HSE06 gives tantalum monoarsenide (TaAs) in I41md, no. 109 an atomic volume of 17.2 Å3/atom. PBEsol predicts that Ga2AlN2As in P3m1, no. 156 (at the lattice parameters of Ga2AlN2P) has an electronic DOS in a window of about ±0.4 eV centered on the Fermi energy of 0.135 states/eV per atom. PBEsol gives Sc2HfTaO in P4/mmm, no. 123 an electronic DOS in a window of about ±0.2 eV centered on the Fermi energy of 0.847 states/eV per atom, a Hill shear modulus of 76.30 GPa, an E_VRH of 192.9 GPa, an elastic constant C11 of 209.4 GPa, an elastic constant C12 of 99.74 GPa and an elastic constant C13 of 97.83 GPa. r²SCAN predicts that Li3Lu2ScTe6 in P-31m, no. 162 has a density ρ of 6.014 g/cc, a mean distance to the closest neighbouring atom of 2.985 Å, a lattice constant a of 7.300 Å, a c-axis lattice parameter of 7.067 Å, an average nearest-neighbor distance around Lu (CN = 6) of 3.014 Å and an average nearest-neighbor distance around Sc (CN = 6) of 2.962 Å. PET-OMat-S (machine-learned potential) gives ordered Mg0.2Zn0.8S0.8Se0.2 in R3m, no. 160 (remark: without LO-TO splitting) a highest phonon wavenumber at q = 0 (without LO–TO splitting) of 376 cm^-1. PET-OMAD-S (machine-learned potential) gives B4AlN2As3 in R3m, no. 160 (remark: without LO-TO splitting) a highest phonon wavenumber at q = 0 (without LO–TO splitting) of 1056 cm^-1. PBEsol gives NbPd4 in I4/m, no. 87 an electronic DOS in a window of about ±0.2 eV centered on the Fermi energy of 0.785 states/eV per atom, a Hill shear modulus of 79.60 GPa, an E_VRH of 212.9 GPa, an elastic constant C11 of 304.6 GPa, an elastic constant C12 of 157.7 GPa and an elastic constant C13 of 187.6 GPa. LC-ωPBE gives HfSn2O6 in P-31m (+2.4% uniaxial strain along [0001], other dimensions held) a calculated band gap of 10.55 eV. DSH predicts that CaBeAsH in P3m1, no. 156 has a calculated band gap of 2.13 eV. r2SCAN+D3(BJ) predicts that Ti8Si5C in I-4, no. 82 has a ΔE_f of -0.67 eV per atom. PBEsol predicts that ZrNb5N6 in P-6m2, no. 187 has a resistivity ρ at 300 K of 22.4 μΩ cm. PET-OMat-S (machine-learned potential) predicts that W5Pt in Cmmm, no. 65 has an atomic volume of 16.1 Å3/atom. PBEsol predicts that ordered Ba0.5Sr0.5GaAl in P4mm, no. 99 has a ρ_0 × λ (∥ c) of 123.3 10⁻¹⁶ Ω m², a Voigt-Reuss-Hill Poisson ratio ν_VRH of 0.200, a longitudinal sound speed in the polycrystalline material of 3.943 km s⁻¹, a transverse elastic wave velocity in the polycrystal of 2.414 km s⁻¹ and a Debye temperature from elastic wave velocities of 269.4 K. EV93 predicts that ordered Cs2S0.5Se0.5 in R-3m, no. 166 has a CBM effective mass of 0.37 mₑ. HISS gives MgVO3 in Cmcm, no. 63 ((100)-plane biaxial strain: +1.6%, cell clamped out of plane) a maximum local spin moment of 0.788 μB, an energy relative to the unstrained structure of 6.842 meV/atom and a mean biaxial stress (tension positive) of 4.836 GPa. r²SCAN gives YCu3Sb2 in P-3m1, no. 164 an atomic volume of 19.1 Å3/atom. HSE06 predicts that Zr2As in I4/mmm, no. 139 (+1% [001] uniaxial strain) has an atomic volume of 19.6 Å3/atom. PET-OMAD-S (machine-learned potential) predicts that ScAu2Ga in Fm-3m (remark: without LO-TO splitting) has a highest phonon wavenumber at q = 0 (without LO–TO splitting) of 199 cm^-1. PBEsol gives Sr2CuS3 in Immm an electronic DOS in a window of about ±0.2 eV centered on the Fermi energy of 0.112 states/eV per atom. PBEsol predicts that niobium monoarsenide (NbAs) in R3m, no. 160 has an electronic DOS in a window of about ±0.2 eV centered on the Fermi energy of 0.541 states/eV per atom, a mean Fermi speed of 3.096 10⁵ m/s, a ħω_p (directional average) of 3.493 eV, a Drude plasma frequency for light polarized in the basal plane of 4.022 eV, an intraband plasma energy for polarisation parallel to the c axis of 2.062 eV and a mean ρ_0 × λ over crystal directions of 16.31 10⁻¹⁶ Ω m². Measurements on unstrained Ge2N2O (Cmc21) find a volume of 13.68 Å³/atom (diffraction). r²SCAN gives Ge2N2O in Imm2, no. 44 (-0.8% (001) biaxial strain) an atomic volume of 13.7 Å3/atom. optB88-vdW+SOC predicts that Ta3PtN in Pm-3m has an electronic DOS in a window of about ±0.2 eV centered on the Fermi energy of 0.722 states/eV per atom. PBEsol gives CdHg4Se3Te2 in Imm2 (+0.8% biaxial strain in the (001) plane) a frequency of the lowest Γ-point optical mode (negative values denote imaginary frequencies) of 17.20 cm^-1. MACE-MPA-0 (machine-learned potential) gives VRuIrGa in F-43m, no. 216 an atomic volume of 13.7 Å3/atom.